## B20 nickel monosilicide (P2$_{1}$3, cubic)
DFT (LDA) results
DOS near E$_{F}$ (about ±0.2 eV): 0.341 states/eV per atom

## tetragonal Ti$_{2}$CN (P4/mmm, tetragonal), (1 1 0)-oriented surface, 6.4 Å film
DFT-PBE results
remark: doubtful: it includes the strain energy of another functional's geometry
E$_{surf}$: 1.3 J m⁻²

## orthorhombic Sb$_{2}$S$_{3}$ (antimony(III) sulfide) (Pnma, orthorhombic), 2D form, 2 layers
PBE0@PBE results
theoretical bandgap: 2.4 eV
expt.: bulk Sb2S3 (orthorhombic stibnite, Pnma): band gap 1.7 eV (single crystal, optical absorption)

## CdCl2-type cobalt dichloride (R-3m, rhombohedral), 2D form, 1 layer
MS2 results
E$_{vac}$ − E$_{CBM}$: 5.1 eV

## tetragonal Ga$_{2}$Sc$_{2}$Mg (P4/mbm, tetragonal), (1 0 0)-oriented surface, 7.2 Å film
DFT (LDA) results
work function φ: 3.8 eV

## trigonal ordered Mg$_{0.5}$Zn$_{0.5}$Te (P3m1, trigonal), N$_\text{Te}$ center (next to 3 Mg and 1 Zn), 1 in 18
DFT-PBEsol results
lattice constant a: 4.336 Å
cell length c: 7.153 Å
mean dopant-site bond length (CN = 4): 1.993 Å
relative change in volume per atom: -4.993 %

## MgZnO2 (Pmc21)
PET-OMat-S+D3(BJ) (machine-learned potential) results
V/N: 12 A^3/atom

## W2S3Se (Pmn21)
PBE+rVV10L results
theoretical bandgap: 0.8 eV

## hexagonal Al$_{2}$Bi$_{2}$Cu$_{2}$S$_{3}$Cl$_{8}$ (P6$_{3}$/m, hexagonal), Pb$_\text{Bi}$ center, 1 in 4
DFT (LDA) results
remark: doubtful: it includes the strain energy of another functional's geometry
substitution energy E$_{sub}$: -0.2 eV

## L10 PdCu (P4/mmm, tetragonal)
DFT-PBE results
directionally averaged bare plasma frequency: 5.727 eV
Drude ħω_p (ab-plane component): 5.753 eV
ω$_{p}$ ∥ c: 5.674 eV
(ρλ)_avg over directions: 9.367 10⁻¹⁶ Ω m²
ab-plane ρ × λ: 9.273 10⁻¹⁶ Ω m²
product of resistivity and electron mean free path along the c direction: 9.560 10⁻¹⁶ Ω m²

## hexagonal LiNa$_{2}$SbO$_{4}$ (P-6m2, hexagonal), (11-20)-oriented surface, 5.4 Å film
MACE-MPA-0 (machine-learned potential) results
E$_{surf}$: 0.2 J m⁻²

## KRbLa2Sn4O12 (I4/mmm)
DFT-PBE results
m$_{e}$*: 0.19 m0

## LaCu2Ge2 (I4/mmm)
DFT-PBEsol results
DOS near E$_{F}$ (about ±0.4 eV): 0.272 states/eV per atom

## cubic GeC$_{7}$ (P-43m, cubic), Sn$_\text{Ge}$ center, 1 in 8
DFT-PBE results
theoretical largest spacing between adjacent energy levels near the Fermi level: 2.240 eV
theoretical E$_{LUMO}$ − E$_{HOMO}$: 2.240 eV

## beta-trisilicon tetranitride (P6$_{3}$/m, hexagonal), (0001)-oriented surface, 7.3 Å film
PW91 results
theoretical bandgap: 1.9 eV
expt.: bulk Si3N4 (amorphous): band gap 5.0 eV (approximate value)

## thenardite (Na2SO4) (Fddd), N substituting for O, 1 in 16
HSE06+D3(BJ) results
theoretical largest spacing between adjacent energy levels near the Fermi level: 3.355 eV
theoretical E$_{LUMO}$ − E$_{HOMO}$: 2.751 eV
total magnetic moment per cell: 1 Bohr magnetons
largest on-site spin moment: 0.462 Bohr magnetons

## trigonal PtAsBr (P3m1, trigonal)
PBE+D3(BJ) results
V/N: 22 A^3/atom

## L10 PtPd
DFT-PBE results
remark: doubtful
DOS near E$_{F}$ (about ±0.4 eV): 1.566 states/eV per atom
enthalpy of mixing ΔH$_{mix}$ with respect to pure Fm-3m palladium and Fm-3m platinum: -34.15 meV per atom

## trigonal AlGa$_{3}$N$_{3}$As (P3m1, trigonal), N$_\text{As}^{×}$ center, 32-atom cell
DFT-PBE results
DOS near E$_{F}$ (about ±0.4 eV): 0.095 states/eV per atom

## TiNbC2 (R-3m), neutral C vacancy, 28-atom cell
DFT-r2SCAN results
DOS near E$_{F}$ (about ±0.4 eV): 0.277 states/eV per atom

## α-titanous chloride, 2D form, 2 layers
rev-vdW-DF2 results
largest on-site spin moment: 0.834 Bohr magnetons

## TaVC (P3m1), (11-20) surface, 6.0 Å film
DFT-PBE results
remark: doubtful: it includes the strain energy of another functional's geometry
E$_{surf}$: 3.4 J m⁻²

## tetragonal ZnLi$_{6}$O$_{4}$ (P4$_{2}$/nmc, tetragonal), Ga$_\text{Zn}$ center, 1 in 4
DFT-PBE results
lattice constant a: 6.605 Å
cell length c: 4.704 Å
mean dopant-site bond length (CN = 4): 1.958 Å
relative change in volume per atom: 1.643 %

## trigonal Ga$_{9}$In$_{3}$Te$_{2}$SeS$_{9}$ (P31m, trigonal)
PBE+D3(BJ) results
E$_{f}$: -0.6 eV/atom